Calculated properties

| Crystal | Symmetry | Case | Functional | Remark | Result | experiment |
|---|---|---|---|---|---|---|
| rhombohedral InCu3O2 | R-3m, #166 | (0001) slab, slab thickness = 9.8 Å | DFT-PBE | - | mean nearest-neighbour (NN) spacing 1.946 Å; slab thickness d between the centres of the outermost atoms 7.821 Å; shortest interatomic distance 1.834 Å | - |
| trigonal MgCdSSe | P3m1, #156 | V_Se^0 center, 36 atoms per supercell | DFT-PBE | - | theoretical widest band gap in the vicinity of the Fermi level 1.700 eV; theoretical occupied-unoccupied gap 1.700 eV | - |
| vacancy-ordered double perovskite Cs2TeCl6 | Fm-3m | - | revTPSS | - | theoretical electronic band gap 2.7 eV | optical gap = 2.51 eV (powder, optical absorption edge) |
| Cu3Au-type AuAg3 | - | (111) slab, slab thickness = 9.4 Å | DFT-PBEsol | doubtful | density of electronic states g(E) within roughly 0.2 eV on either side of the Fermi level 0.212 states/eV per atom | - |
| orthorhombic Ru3Ir5 | Amm2, #38 | V_Ru^0 center (site 1 of 3), 32 atoms per supercell | DFT-r2SCAN | - | density of electronic states g(E) within roughly 0.4 eV on either side of the Fermi level 0.957 states/eV per atom | - |
| monoclinic SnBeS2 | Cm, #8 | sheet, 2 monolayers | PBE+D3 | doubtful | VBM depth below vacuum 5.9 eV | - |
| BaSrZnAs2 | P3m1 | - | DFT-PBEsol | - | Voigt–Reuss–Hill shear modulus 22.01 GPa; aggregate Young's modulus Y (VRH) 55.60 GPa; elastic stiffness constant C11 78.17 GPa; elastic stiffness constant C12 34.60 GPa; elastic stiffness constant C13 26.08 GPa; elastic stiffness constant C33 42.77 GPa | - |
| hexagonal tantalum(IV) carbide (TaC) | P6_3mc, #186 | C_i^0 center, 36 atoms per supercell | DFT-PBE | - | maximum host-atom displacement 0.307 Å | - |
| hexagonal NaSnP | P6_3mc, #186 | P_i^0 center, relative to the pure elements, supercell of 24 atoms | MACE-MPA-0 (machine-learned potential) | - | formation enthalpy 1.1 eV | - |
| yuanjiangite (AuSn) | - | (10-10) slab, slab thickness = 11.3 Å | DFT-PBEsol | - | workfunction 4.3 eV | - |
| Ru2NiAl3 | Cmmm | (010) surface, 6.2 Å film | DFT-PBE | - | workfunction 4.9 eV | - |
| Ta2WS6 | - | sheet | DFT-r2SCAN | doubtful: the cell and its end members may not have kept one structure | mixing energy relative to isostructural WS2 and TaS2 sheets 15.32 meV/atom | - |